First-principles data

We ran r²SCAN on HfTiN<sub>2</sub>O (I4mm, no. 107) and found that its V/N is 15.7 Å³ per atom.
We ran PBEsol on Cr<sub>2</sub>B (I4/mcm, no. 140) (uniaxial [001] strain of -1%) and found that its optical reflectivity at a wavelength of 589 nm is 60.43 %, its real refractive index (589 nm) is 3.743, its imaginary part of the refractive index at 589 nm is 3.917, its real refractive index (193 nm) is 1.275 and its imaginary part of the refractive index at 193 nm is 2.406.
When ordered SnS<sub>0.8</sub>Se<sub>1.2</sub> (P3m1, no. 156) is calculated with r²SCAN+D3(BJ), the formation energy per atom is -0.48 eV/atom.
We ran r²SCAN-L on MgTlO6Br (P312) and found that its V/N is 11.8 Å³ per atom.
We ran PET-OMat-S (machine-learned potential) on CuPd<sub>5</sub> (R32, no. 155) and found that its formation energy per atom is -0.02 eV/atom.
We ran LDA+U on Fe<sub>2</sub>Mg<sub>2</sub>OTe<sub>3</sub> (P-4m2, no. 115) (up-down-up-down spin configuration) and found that its largest atomic spin magnetic moment is 3.280 μ_B.
We ran rVV10 on UPd2Ge2 (I4/mmm) (remark: not the ground state) and found that its total magnetic moment per atom is 0.50 μB/atom.
We ran PBEsol on TiRh<sub>2</sub>Al<sub>5</sub> (Cm, no. 8) and found that its density of states N(E) averaged over approximately E<sub>F</sub> ± 0.2 eV is 0.523 states/eV per atom.
When Ba2LaIrO6 (C2/m) (+1% biaxial strain in the (001) plane, other dimensions held) is calculated with PBEsol, the total magnetic moment per atom is 0.20 μB/atom.
When Cd<sub>4</sub>Sn<sub>2</sub>SeTe<sub>5</sub> (P3m1, no. 156) is calculated with MACE-MPA-0 (machine-learned potential) (remark: without LO-TO splitting), the top zone-centre optical mode is 126 cm^-1.
We ran sX-LDA on RbLaS2 (R-3m) and found that its calculated electronic band gap is 2.89 eV. Measurements on RbLaS2 (R-3m) find a band gap of 3.84 eV (doped, band edge in photoluminescence excitation).
When V3Co2 (P4/mmm) is calculated with PBEsol, the total magnetic moment per atom is 0.61 μB/atom.
When Sc<sub>2</sub>Al<sub>3</sub>SiGe (P-1, no. 2) is calculated with r²SCAN, the unit-cell edge length a is 5.222 Å, the b-axis lattice constant is 7.530 Å, the cell parameter along the c axis is 7.531 Å, the mass per unit volume is 3.735 g/cm³, the mean NN distance is 2.573 Å and the shortest Ge nearest-neighbour distance is 2.399 Å.
We ran BEEF-vdW on PdAu (Pm-3m, no. 221) and found that its V/N is 17.3 Å³ per atom.
When Cd2WNbN4 (P-6m2) is calculated with PET-OMat-S (machine-learned potential) (remark: without LO-TO splitting), the top zone-centre optical mode is 659 cm^-1.
We ran v2-sregTM on Ti<sub>2</sub>Co<sub>2</sub>Cu<sub>2</sub>PbAl (P-4m2, no. 115) and found that its density of states N(E) averaged over approximately E<sub>F</sub> ± 0.2 eV is 0.607 states/eV per atom.
When Ca<sub>2</sub>MgAu<sub>4</sub>Ga<sub>3</sub> (P-4m2, no. 115) is calculated with r²SCAN+SOC, the V/N is 20.5 Å³ per atom.
When Sc<sub>4</sub>CoCu<sub>3</sub> (P4/mmm, no. 123) (biaxially strained by -3.6% in the (001) plane) is calculated with WC, the calculated electronic band gap is 0.00 eV.
When Li2HfZr3N6 (Cm) (at 2 GPa) is calculated with r²SCAN, the V/N is 11.6 Å³ per atom.
When CaCoNiSi<sub>2</sub> (I-4m2, no. 119) (lattice parameters set to CaCoNiGe<sub>2</sub> values) is calculated with PBEsol, the mean NN distance is 2.465 Å and the mean distance between the silicon site and the 5 closest atoms is 2.385 Å.
When Si<sub>2</sub>GeC<sub>3</sub> (Cm, no. 8) (Cm site ordering, fraction of unlike pairs = 36%) is calculated with HSE06 (remark: doubtful: it includes the strain energy of another functional's geometry), the total energy minus that of the Cm configuration in which 50% of pairs are unlike is 5.671 meV/atom.
When Ge<sub>2</sub>Si<sub>2</sub>C (Imm2, no. 44) is calculated with TM, the density of states N(E) averaged over approximately E<sub>F</sub> ± 0.2 eV is 0.095 states/eV per atom.
We ran LDA on ZrCo5 (Cmmm) and found that its density of states N(E) averaged over approximately E<sub>F</sub> ± 0.2 eV is 0.962 states/eV per atom, its spin polarization ratio near the Fermi energy is -42.75 % and its largest atomic spin magnetic moment is 1.291 μ_B.
When CsSnI3 (Cmcm) is calculated with optB88-vdW, the calculated electronic band gap is 1.83 eV.